| compound | space group | case | functional | remark | result | lab value |
|---|---|---|---|---|---|---|
| SrPd2Al | Pnma | - | r2SCAN | - | V/N 20.3 Å^3/atom | - |
| β-SSn | - | - | r2SCAN+rVV10 | - | V/N 23.9 Å^3/atom | SSn (Pnma): volume 24.19 Å³/atom (diffraction) |
| Bi$_{5}$Fe$_{2}$O$_{12}$ | C2/m | neutral vacant iron site (Vac$_{\mathrm{Fe}}$), Fe-rich | r2SCAN+U | - | E$_{f}$ 5.62 eV | - |
| AlTeTm$_{2}$ | Cmcm | neutral vacant aluminum site (Vac$_{\mathrm{Al}}$) | r2SCAN+rVV10 | 4f moments left out | total magnetic moment difference (cell with one vacancy minus perfect cell) 0.00 μB | - |
| Ta3Al2N | P4132 | interstitial P | r2SCAN | with one N atom pushed out of its site | volume occupied by a single inserted P atom 24.8 Å³ | - |
| Hf(CN2)2 | Pbcn | Ni on Hf's site | r2SCAN, against HSE06's band edges | - | donor level below the CBM 3.54 eV; acceptor ionisation energy (E$_{A}$ − E$_{V}$) 0.89 eV; ionization energy of the deepest defect level, measured from the nearer band edge 1.25 eV; defect luminescence band maximum 1.75 eV; classical barrier for nonradiative carrier capture 0.90 eV | - |
| MgN$_{2}$Zr | P3m1 | - | HSE06 | - | theoretical VBM–CBM gap 3.30 eV | - |
| ordered Mg$_{0.2}$Zn$_{0.8}$Se | P3m1 | - | DD-RSH-CAM with spin-orbit coupling | - | theoretical DD-RSH-CAM minimum direct gap minus fundamental gap 0.00 eV | - |
| AgBr$_{6}$Cs$_{2}$Nd | Fm$\bar{3}$m | - | HSEsol | 4f levels left out | theoretical VBM–CBM gap 4.47 eV | - |
| Ni$_{2}$Ta | I4/mmm | - | r2SCAN | - | formation energy -0.32 eV atom⁻¹ | - |
| BaIn$_{2}$PdSn | I4mm | - | r2SCAN | - | ρ 7.25 g/cc; E$_{compound}$ − E$_{competing}$ phases -13 meV atom⁻¹; cohesive energy (E$_{coh}$) 3.51 eV atom⁻¹; N(E$_{F}$) 0.40 per eV per atom | - |
| Ag$_{6}$CaCd$_{6}$ | Immm | - | r2SCAN+rVV10 | - | ρ 8.70 g/cc; E$_{compound}$ − E$_{competing}$ phases 8 meV atom⁻¹; cohesive energy (E$_{coh}$) 2.38 eV atom⁻¹; N(E$_{F}$) 0.37 per eV per atom | - |
| Ti2GeSi3 | C2221 | - | r2SCAN | - | net magnetization 0.00 μB per atom | - |
| Hf$_{3}$N$_{4}$Y | Pm$\bar{3}$m | - | r2SCAN | - | ρ 11.56 g/cc; E$_{compound}$ − E$_{competing}$ phases 92 meV atom⁻¹; cohesive energy (E$_{coh}$) 7.15 eV atom⁻¹; N(E$_{F}$) 0.25 per eV per atom | - |
| alpha-O$_{4}$SiZn$_{2}$ | - | copper replacing zinc (Cu$_{\mathrm{Zn}}$) | r2SCAN, against HSE06's band edges | - | donor level below the CBM 3.86 eV; acceptor ionisation energy (E$_{A}$ − E$_{V}$) 3.53 eV; ionization energy of the deepest defect level, measured from the nearer band edge 1.30 eV; defect luminescence band maximum 2.47 eV; classical barrier for nonradiative carrier capture 1.43 eV | - |
| LiCu3 | Cmmm | - | r2SCAN | - | V/N 11.6 Å^3/atom | - |
| Mn$_{7}$Mo$_{8}$O$_{48}$SnSr$_{16}$ | P$\bar{1}$ | - | r2SCAN+U | the magnetic order is undecided | site magnetic moment (max.) 4.17 μB; μ$_{0M}$ 0.03 T; energy by which FM order is favored over the best competing order -16 meV per magnetic atom | - |
| BiLiO$_{4}$Si | Pnma | - | r2SCAN | - | modulus of elasticity in shear 33 GPa; Young's modulus E 87 GPa | - |
| (110) AsGa$_{2}$Se surface | P4/mmm | - | PBEsol | - | electron work function 4.53 eV | - |
| AlI$_{3}$Rb | P2$_{1}$/c | - | r2SCAN+rVV10 | - | net magnetization 0.00 μB per atom | - |
| pyroxene-type BiGaO$_{3}$ | - | - | an optimally tuned hybrid (PBE-based) | - | short-range HFX fraction α$_{SR}$ (tuned) 22.8 %; spread of the Wannier function used for tuning 1.05 Å² | - |
| La$_{17}$MnO$_{36}$Sn$_{6}$ | P1 | - | HSEsol | the magnetic order is undecided | site magnetic moment (max.) 4.04 μB; μ$_{0M}$ 0.05 T | - |
| MgN$_{3}$Ta$_{2}$ | P6$_{3}$/mcm | nitrogen interstitial (N$_{\mathrm{i}}$) | the study of a defect (r2SCAN, against HSE06's band edges) | - | defect formation energy (DFE) with E$_{F}$ at the center of the band gap, under defect-favoring growth conditions 4.75 eV; interstitial formation energy at mid-gap (elemental reference) 3.72 eV | - |
| (001) GaMg$_{2}$Pd$_{2}$ surface | Immm | - | r2SCAN | - | surface energy σ 0.89 J/m2 | - |